[DFT-PBE] Ga₆P₅As (P3m1), neutral v(Ga) (site 6 of 6), 36-atom simulation cell: calculated widest gap in the density of states around E_F = 0.560 eV, calculated energy separation between the highest filled and lowest empty states = 0.000 eV
[DFT-PBE] Ga3AlO6 (Cm): calculated widest gap in the density of states around E_F = 2.800 eV, calculated energy separation between the highest filled and lowest empty states = 2.800 eV; vs measured: Al0.5Ga1.5O3 (alloy, monoclinic beta, C2/m): band gap = 5.15 eV (film, XPS energy loss onset)
[DFT-PBEsol] InScYN₃ (P3m1), neutral Sc(Y), 24-atom simulation cell: calculated widest gap in the density of states around E_F = 1.063 eV, calculated energy separation between the highest filled and lowest empty states = 1.063 eV
[PW91] NiO (R3̄m): calculated widest gap in the density of states around E_F = 0.954 eV, calculated energy separation between the highest filled and lowest empty states = 0.954 eV; vs measured: band gap = 4.0 eV (powder, O K-edge x-ray emission and absorption)
[DFT-HSE06] Sn₂TiHfS₈ (C2/m): calculated widest gap in the density of states around E_F = 0.893 eV, calculated energy separation between the highest filled and lowest empty states = 0.893 eV
[DFT-HSE06] Sn₂RbAsBr₂ (P6̄m2), S(Br), substituted fraction x = 1/8 (remark: doubtful): calculated widest gap in the density of states around E_F = 0.315 eV, net spin magnetic moment per cell = 0.500 μB, largest local magnetic moment (spin contribution) = 0.041 μB
[DFT-r2SCAN] theta-Al₂O₃, Si(Al) (4-fold site), with 25% silicon: calculated widest gap in the density of states around E_F = 2.529 eV, calculated energy separation between the highest filled and lowest empty states = 0.000 eV; vs measured: undoped Al2O3 (θ, C2/m): band gap = 7.4 eV
[DFT-PBEsol] MgGeN₂ (R3m): calculated widest gap in the density of states around E_F = 0.201 eV, calculated energy separation between the highest filled and lowest empty states = 0.201 eV; vs measured: MgGeN2 (Pna21): band gap = 4.28 eV (film, optical transmittance)
[DFT-HSE06] Ti₂ZrPb₃O₉ (Pmm2), Cl(O) (site 3 of 6), substituted fraction x = 1/18 (remark: doubtful): calculated widest gap in the density of states around E_F = 3.232 eV, net spin magnetic moment per cell = 0.000 μB, largest local magnetic moment (spin contribution) = 0.000 μB
[HSE06+D3(BJ)] cubic AlAs, neutral v(Al), 32-atom simulation cell (remark: doubtful: the moment doesn't fit the electron count, so bands are partly filled on this k-mesh): calculated widest gap in the density of states around E_F = 1.532 eV, calculated energy separation between the highest filled and lowest empty states = 0.000 eV, net spin magnetic moment per cell = 0.750 μB, largest local magnetic moment (spin contribution) = 0.082 μB; vs measured: undoped AlAs (cubic, F-43m): band gap = 2.16 eV (indirect)
[DFT-PBEsol] CsRbPdCl6 (F-43m), neutral Cl vacancy, 36-atom cell: calculated widest gap in the density of states around E_F = 0.392 eV, calculated energy separation between the highest filled and lowest empty states = 0.392 eV
[rVV10] ZrHfSi₂O₈ (I4̄m2): calculated widest gap in the density of states around E_F = 4.959 eV, calculated energy separation between the highest filled and lowest empty states = 4.959 eV
[DFT-PBEsol] VBi₂AsO₈ (C2), Pb(Bi) (site 2 of 2), substituted fraction x = 1/4: calculated widest gap in the density of states around E_F = 1.790 eV, calculated energy separation between the highest filled and lowest empty states = 0.000 eV
[DFT (LDA)] Cd₃SeTe₂ (I4̄m2): calculated widest gap in the density of states around E_F = 0.455 eV, calculated energy separation between the highest filled and lowest empty states = 0.455 eV
[DFT-PBE] K3SbSe4 (R3c), Si substituting for Sb, 1 in 4: calculated widest gap in the density of states around E_F = 1.249 eV, calculated energy separation between the highest filled and lowest empty states = 0.000 eV
[DFT-HSE06] ordered Ge₀.₆₂₅Si₀.₃₇₅ (Cm): calculated widest gap in the density of states around E_F = 0.883 eV, calculated energy separation between the highest filled and lowest empty states = 0.883 eV
[DFT-HSE06] SnSSe (P3̄m1), neutral Se(S), 24-atom simulation cell: calculated widest gap in the density of states around E_F = 1.418 eV, calculated energy separation between the highest filled and lowest empty states = 1.418 eV; vs measured: SnSSe (alloy, P-3m1): band gap = 1.59 eV (nanostructure, diffuse reflectance)
[DFT-HSE06] HfSSe (P3m1), Cl substituting for Se (site 1 of 4), 8.33% Cl: calculated widest gap in the density of states around E_F = 0.354 eV, calculated energy separation between the highest filled and lowest empty states = 0.000 eV
[PBE0] MgB2TiO6 (R-3), neutral B vacancy, 40-atom cell: calculated widest gap in the density of states around E_F = 2.370 eV, calculated energy separation between the highest filled and lowest empty states = 2.032 eV, net spin magnetic moment per cell = 3 μB, largest local magnetic moment (spin contribution) = 0.657 μB
[PBE+D3(BJ)] Na₂HCl (C2/m), Se(Cl), in-plane biaxial strain of +0.5%, (101̄0) orientation (pseudocubic {211}), 1-in-9 substitution: calculated widest gap in the density of states around E_F = 3.213 eV, calculated energy separation between the highest filled and lowest empty states = 0.223 eV
[mBJ] ordered Si₁.₅Ge₁.₅N₄ (Cc): calculated widest gap in the density of states around E_F = 4.826 eV, calculated energy separation between the highest filled and lowest empty states = 4.826 eV
[RPBE] BaSrTi2O6 (P4mm), neutral Ti vacancy (6-fold site), 30-atom cell (remark: doubtful: the moment doesn't fit the electron count, so bands are partly filled on this k-mesh): calculated widest gap in the density of states around E_F = 1.307 eV, calculated energy separation between the highest filled and lowest empty states = 0.000 eV; vs measured: Ba0.5Sr0.5TiO3 (alloy, Pm-3m): optical gap = 3.05 eV (film, spin-coated at 5500 rpm on Si(100), annealed 850 C, reflectance Tauc plot)
[DFT-HSE06] PtSnS₂Se₂ (P3m1), P(Se) (site 1 of 2), substituted fraction x = 1/8 (remark: doubtful: the step to a band edge, which was taken from another method's bands, may not hold here): calculated widest gap in the density of states around E_F = 0.691 eV, calculated energy separation between the highest filled and lowest empty states = 0.000 eV
[HSEsol] ordered Hf₀.₅Zr₀.₅O₂ (P2₁), Cu(Zr), substituted fraction x = 1/4: calculated widest gap in the density of states around E_F = 3.818 eV, calculated energy separation between the highest filled and lowest empty states = 1.039 eV, net spin magnetic moment per cell = 1 μB, largest local magnetic moment (spin contribution) = 0.407 μB